Simulation summary

formula, symmetry, case, theory, remark, result, expt.
Nb2Au3, Immm, -, hybrid DFT (HSE06), -, formation energy -0.1 eV per atom, -
rhombohedral TlNO3, "R3m, #160", -, DFT (r2SCAN), doubtful: it relaxed to a cell whose proportions differ from the given one's by over 8%, hole mass (harmonic mean over directions) 3.641 m_e; shear modulus (Hill average) 6.46 GPa; Young's modulus (Hill average) 17.51 GPa; elastic constant C11 46.83 GPa; elastic constant C12 24.90 GPa, -
cubic CuGaAl, "F-43m, #216", -, DFT (PBEsol), -, bulk modulus 101 GPa, -
orthorhombic MgWO4, "Cmcm, #63", -, DFT (PBEsol), doubtful, mean electron effective mass 1.30 electron masses, -
monoclinic Ta6C5, "C2/m, #12", -, hybrid DFT (HSE06), without LO-TO splitting, highest zone-center phonon frequency 744 cm⁻¹, -
tetragonal Ga2GeSe, "I-42d, #122", -, MACE-MPA-0+D3(BJ) (machine-learned potential), without LO-TO splitting, highest zone-center phonon frequency 259 cm⁻¹, -
Ti4CP2N, P-3m1, -, DFT (r2SCAN), -, volume 12 Å³ per atom, -
hexagonal CeAgGe, "P63mc, #186", -, HISS, -, volume 23 Å³ per atom, volume = 22.98 Å³/atom (diffraction)
tetragonal Ba2FeO2F2, "I4/mmm, #139", -, DFT (PBEsol), without LO-TO splitting, highest zone-center phonon frequency 404 cm⁻¹, -
orthorhombic InAlB2P4, "Pmm2, #25", at 2.5 GPa, DFT (LDA), -, calculated smallest direct gap 0.249 eV, -
orthorhombic Ba2SnOS3, "Immm, #71", -, PBEsol+U, -, elastic Debye temperature 282.7 K, -
orthorhombic Bi2SiO5, "Cmc21, #36", +3.6% shear deformation between [001] and [010], hybrid DFT (HSE06), -, calculated smallest direct gap 4.013 eV, -
trigonal NiRhAl2, "P3m1, #156", constrained to the NiCuAl2 lattice, DFT (r2SCAN), -, resistivity at 300 K 13 μΩ cm, -
orthorhombic ordered Zr2Si0.5Ge0.5, "Imma, #74", -, DFT (PBEsol), -, volume 19 Å³ per atom, -
tetragonal LaY4Cd, "P4/mmm, #123", -, SG4, -, density of states within about 0.2 eV of the Fermi level 1.430 states/eV per atom, -
orthorhombic Ba3CaIr2Ag2N2, "Fmmm, #69", -, DFT (PBEsol), -, bulk modulus 71 GPa, -
trigonal AgZrSe2, "P-3m1, #164", -, DFT (PBEsol), -, formation energy -0.9 eV per atom, -
monoclinic SrCa4CdS6, "C2/m, #12", -, DFT (PBEsol), -, volume 23 Å³ per atom, -
trigonal PtPdNi2Si2, "P3m1, #156", -, DFT (r2SCAN), -, volume 13 Å³ per atom, -
hexagonal ZrNiGe, "P63mc, #186", -, PET-OMat-S (machine-learned potential), without LO-TO splitting, highest zone-center phonon frequency 251 cm⁻¹, -
monoclinic TaB3, "C2/m, #12", -, HSE03+SOC, -, calculated band gap 0.0 eV, -
orthorhombic Si6C3Sn2Ge, "Fmm2, #42", -, SG4, -, shear modulus (Hill average) 54.64 GPa; Young's modulus (Hill average) 140.1 GPa; Poisson's ratio (Hill average) 0.282; longitudinal speed of sound in a polycrystal 6.658 km/s; transverse speed of sound in a polycrystal 3.670 km/s; elastic Debye temperature 468.5 K, -
orthorhombic ZnGa2SiN4, "Pmm2, #25", -, DFT (PBEsol), -, volume 11 Å³ per atom, -
trigonal Mg2EuAs2, "P-3m1, #164", under biaxial strain of -1% in the (0001) plane, PBEsol+SOC, -, net magnetic moment 1.4 μB per atom, -
rhombohedral B2NSb, "R3m, #160", -, MS0, -, density of states within about 0.2 eV of the Fermi level 0.128 states/eV per atom, -
trigonal Sn2TiS2Se4, "P-3m1, #164", under biaxial strain of -1.5% in the (0001) plane, TASK, -, calculated smallest direct gap 0.358 eV, -
SnZr3STe7, P3m1, -1.2% biaxial strain in the (0001) plane, rVV10, without LO-TO splitting, highest zone-center phonon frequency 257 cm⁻¹, -
rhombohedral AgAlS2, "R-3m, #166", -, B1WC, -, calculated smallest direct gap 3.296 eV, "AgAlS2 (chalcopyrite, I-42d): band gap = 3.13 eV"
TiPtS4, P-3m1, -, r2SCAN+D3(BJ)-ATM, -, volume 19 Å³ per atom, -
monoclinic TaAlSeCl4, "C2, #5", constrained to the TaGaSeCl4 lattice, DFT (PBEsol), doubtful, mean electronic relative permittivity 6.916; long-wavelength refractive index (mean over directions) 2.630, -
trigonal Zn6S2SeTe3, "P3m1, #156", -, PET-OMat-S (machine-learned potential), -, bulk modulus 50 GPa, -
monoclinic Au5Ag, "P2/m, #10", -, HSE03, -, calculated band gap 0.0 eV, -